As measured, TiRu (Pm-3m) at ambient pressure has a volume of 14.47 Å³/atom (diffraction).
Q: What does PBE give for B2 TiRu in Pm-3m (at 3 GPa)?
A: The atomic volume is 14.4 A^3/atom.

In experiments on unstrained SiC (cubic, F-43m), the smallest direct gap is 6.0 eV (300 K).
Task: estimate the PBEsol result for 3C-silicon carbide (-2% (001) biaxial strain).
Answer: calculated minimum direct band gap 4.434 eV

Measurements on unstrained Mg2P2O7 (C2/m) find a volume of 10.69 Å³/atom (diffraction).
Task: estimate the MACE-MPA-0 (machine-learned potential) result for beta-Mg2P2O7 in C2/m (+0.8% biaxial strain in the (001) plane).
Answer: atomic volume 11.1 A^3/atom

Experiment gives NiF2 (P42/mnm) a volume of 11.11 Å³/atom (diffraction).
Task: estimate the PBEsol+U result for rutile nickel fluoride.
Answer: atomic volume 11.1 A^3/atom

Task: estimate the r2SCAN result for CoNi₃Ge₂Si₂ in Pm.
Answer: atomic volume 12.5 A^3/atom

Q: What does PET-OMat-S (machine-learned potential) give for FeCo₃Pt₂ in P3m1?
A: The Hill-averaged shear modulus GH is 65.01 GPa, the Young's modulus (Voigt–Reuss–Hill average) is 175.8 GPa, the C11 is 346.9 GPa, the C12 is 150.8 GPa, the C13 is 122.6 GPa and the C33 is 307.1 GPa.

Task: estimate the PBEsol result for HfGe₂SiO₈ in Pm (constrained to the HfTi₂SiO₈ lattice).
Answer: calculated band gap 1.52 eV

Q: What does AM05 give for MnZnO₃ in R32 (+3% (0001) biaxial strain)?
A: The net magnetization is 0.00 μB/atom.

When AlSb (F-43m) is measured, the volume is 28.86 Å³/atom (diffraction).
Q: What does LDA give for wurtzite aluminum antimonide?
A: The atomic volume is 28.4 A^3/atom.

Task: estimate the HSE06@PBE result for zirconium germanate (ZrGeO₄) in Cmmm.
Answer: calculated minimum direct band gap 3.228 eV

Q: What does HSE06@PBE give for Li₄YTaO₆ in C2?
A: The calculated minimum direct band gap is 5.884 eV.

Q: What does PBE give for AuNiPdSn in P3m1?
A: The atomic volume is 18.9 A^3/atom.

Task: estimate the SCAN result for ScAuSi in P6̄m2 (-1% (0001) biaxial strain).
Answer: calculated band gap 0.00 eV

Q: What does GLLB-SC give for SnSi₅C₆ in P3m1?
A: The direction-averaged hole mass mh (harmonic mean) is 0.626 mₑ.

Task: estimate the PBEsol result for zinc-blende cadmium oxide (-1.5% (001) biaxial strain).
Answer: lowest zone-centre optic mode frequency (negative when imaginary) 331.9 cm^-1

Task: estimate the RPBE result for TiMoN2 in P-3m1.
Answer: density of states N(E) averaged over approximately EF ± 0.2 eV 0.310 states/eV per atom, mean magnitude of the group velocity on the Fermi surface 3.535 10⁵ m/s, Hill-averaged shear modulus GH 203.3 GPa, Young's modulus (Voigt–Reuss–Hill average) 495.4 GPa, C11 499.4 GPa and C12 164.2 GPa

Q: What does PBE give for ErHf4Mn5Sn5 in R3m?
A: The atomic volume is 21.5 A^3/atom.

Q: What does PBEsol give for AuCuIn2O4 in C2/m (-2.4% uniaxial strain along [100])?
A: The electron band mass is 0.62 mₑ.

Q: What does PET-OMAD-S (machine-learned potential) give for LiTl2InF6 in Fm-3m (-1% uniaxial strain along [001])?
A: The E_strain is 0.139 meV per atom and the σ (uniaxial, tension positive) is -0.316 GPa.

Task: estimate the PET-OMat-S (machine-learned potential) result for ordered Zr₀.₅Ti₀.₅Si in P2₁/m.
Answer: lowest zone-centre optic mode frequency (negative when imaginary) 162.2 cm^-1

Task: estimate the HSE06@PBE result for ordered In₀.₅GaAl₀.₅S₃ in Cm.
Answer: calculated band gap 2.03 eV

Task: estimate the HSE06@PBE result for ordered In₀.₅Ga₀.₅S₀.₅Se₀.₅ in P3̄m1.
Answer: calculated band gap 1.35 eV

Q: What does optB86b-vdW give for Ba2ZrGeO6 in Amm2?
A: The direction-averaged hole mass mh (harmonic mean) is 1.489 mₑ.

Q: What does PBE+U give for Gd3Au6Sn3Si2 in Pmmn?
A: The a-axis lattice constant is 4.469 Å, the unit cell dimension b is 13.44 Å and the c is 9.991 Å.